Within MACE-MPA-0 (machine-learned potential), cubic V3Si is found to have an average volume per atom of 12.7 Å³/atom. In experiments on it, the volume is 13.30 Å³/atom (diffraction). Within PBE+D3(BJ), InAgCs2I6 double perovskite is found to have an average volume per atom of 41.6 Å³/atom. Within DFT-PBEsol, InSbO2 (No. 166) is found to have an average volume per atom of 16.4 Å³/atom. Mo2WNi (No. 35) (-1.6% uniaxial strain along [100]) was studied in EAM (force field), where its average volume per atom equals 14.9 Å³/atom. Zn5Mg3O8 (No. 6) (-1% biaxial strain in the (001) plane) was studied in DFT-PBE, where its average volume per atom equals 12.8 Å³/atom. Within MACE-MPA-0 (machine-learned potential), ZnMgSSe (No. 156) is found to have an average volume per atom of 23.5 Å³/atom. Within DFT-PBEsol, MoHfCN (No. 156) (-1.5% biaxial strain in the (0001) plane) is found to have an average volume per atom of 10.5 Å³/atom. GaBN2 (No. 156) was studied in r2SCAN+rVV10, where its average volume per atom equals 12.7 Å³/atom. In5P2Sb3 (R3m) (-2.25% biaxial strain in the (11-20) plane) was studied in DFT-PBEsol, where its average volume per atom equals 30.0 Å³/atom. Within DFT-PBEsol, MoP (P63/mmc) (+1% biaxial strain in the (0001) plane) is found to have an average volume per atom of 14.3 Å³/atom. In the lab, unstrained MoP (P-6m2) shows a volume of 14.35 Å³/atom (diffraction). Al3In2Sc2N7 (No. 160) was studied in SevenNet-0 (machine-learned potential), where its average volume per atom equals 10.6 Å³/atom. Pt2FeMn (No. 47) was studied in MACE-MPA-0 (machine-learned potential), where its average volume per atom equals 14.4 Å³/atom.